crystal; symmetry; case; theory; remark; result; measured
Sr2Pb4O4BrCl3; No. 1; -3% biaxial strain in the (001) plane, other dimensions held; r2SCANh; -; calculated band gap 3.19 eV; -
Ta-Ni-Ag-Al compound TaNiAgAl; No. 216; -; HSE06; -; volume 14.8 Å³/atom; -
ZnTe; P63/mmc; started as NiAs type; LDA; -; volume 22.2 Å³/atom; ZnTe (F-43m): volume 28.22 Å³/atom (diffraction)
μ-Nb6Fe7; R-3m; -; PBEsol; -; volume 13.5 Å³/atom; -
calcium vanadium oxide (Ca2VO4); No. 139; -; PBEsol; -; "density of states within about 0.2 eV of the Fermi level 0.309 states/eV per atom; spin polarisation near the Fermi level 81.30 %; largest spin moment on one atom 0.567 μB"; -
K2SnI6; Fm-3m; -; PET-MAD-S 1.6 (machine-learned potential); -; volume 42.6 Å³/atom; -
Ta-Nb-In compound Ta3Nb3In2; No. 107; -; r2SCAN; -; calculated band gap 0.00 eV; -
lithium chromium oxide (Li3CrO8); No. 121; -; PBEsol; doubtful; hole mass (harmonic mean over directions) 2.513 m_e; -
NiAgPd2In2; P3m1; -2% biaxial strain in the (11-20) plane; r2SCAN; -; "density of states within about 0.2 eV of the Fermi level 0.410 states/eV per atom; energy relative to the unstrained cell 9.445 meV/atom; mean in-plane stress, positive in tension -4.918 GPa"; -
Li2EuGeS4; No. 121; +1.5% biaxial strain in the (100) plane, other dimensions held; HSE06; -; calculated band gap 1.73 eV; unstrained Li2EuGeS4 (tetragonal, I-42m): band gap 2.54 eV
Ti-Mo-Co compound TiMoCo6; No. 187; -2% biaxial strain in the (0001) plane; SevenNet-l3i5 (machine-learned potential); -; volume 11.3 Å³/atom; -
Al4N2AsSb; No. 156; at 10 GPa; PBEsol; -; "lattice constant a 3.061 Å; lattice constant c 14.26 Å; density 4.776 g/cm³; mean distance to the nearest neighbour 2.123 Å; shortest distance from N to its first shell of neighbours 1.849 Å; longest distance from N to its first shell of neighbours 1.914 Å"; -
Zr-Au compound Zr3Au2; No. 139; -; r2SCAN+SOC; -; calculated band gap 0.00 eV; -
BaCoO2H; No. 123; -; AM05; -; bulk modulus 131 GPa; -
chromium sulfide (CrS); No. 194; -; LDA; "not the ground state; doubtful: it relaxed to a cell whose proportions differ from the given one's by over 8%"; volume 12.0 Å³/atom; volume 14.81 Å³/atom (diffraction)
NbAu2; P6/mmm; +1% biaxial strain in the (0001) plane; r2SCAN; -; strain normal to the (0001) plane -0.462 %; -
mercury tin sulfide (HgSnS); No. 11; -; PBEsol; -; lowest optical phonon at the zone centre (negative if imaginary) 29.68 cm⁻¹; -
Hf4ZrSe10; -; sheet, +3% biaxial strain in its plane; r2SCAN; -; "hole mass (harmonic mean over directions) 0.215 m_e; energy relative to the unstrained cell 19.39 meV/atom; mean in-plane stress, positive in tension 2.357 N/m"; -
Nb-Mo-Pt-Al compound NbMo2Pt2Al4; No. 21; at 4 GPa; HSE12s+SOC; -; density of states within about 0.2 eV of the Fermi level 0.559 states/eV per atom; -
Ni2GeSi; No. 11; -; LAK; -; density of states within about 0.2 eV of the Fermi level 0.260 states/eV per atom; -
C5FeO5; C2/c; at 0.5 GPa; r2SCAN+D3(BJ); -; mean electron mass 3.71 m_e; -
C4H12Si; No. 62; at 8 GPa; HSE06+D3; -; "longest distance from C to its first shell of neighbours 1.085 Å; change in volume -29.97 %"; -
neptunium phosphide (NpP); No. 194; -; HSE06; doubtful: it relaxed to a cell whose proportions differ from the given one's by over 8%; "largest spin moment on one atom 3.715 μB; energy relative to the rocksalt structure 37.31 meV/atom"; NpP (Fm-3m): ordered moment 2.2 μB (for Np)
Fe-In compound FeIn4; No. 229; -; PET-OMat-S (machine-learned potential); -; volume 23.3 Å³/atom; -